| formula | symmetry | method | result | experimental value |
|---|---|---|---|---|
| L12 InPt3 | #221 | MACE-MPA-0 (machine-learned potential) | mean atomic volume 16.7 Å³/atom | volume = 15.86 Å³/atom (diffraction) |
| rhombohedral In2Al5P3Bi4 | #160 | SevenNet-0 (machine-learned potential) | lowest q = 0 optical phonon frequency ν_opt (minus sign if imaginary) 17.42 1/cm | - |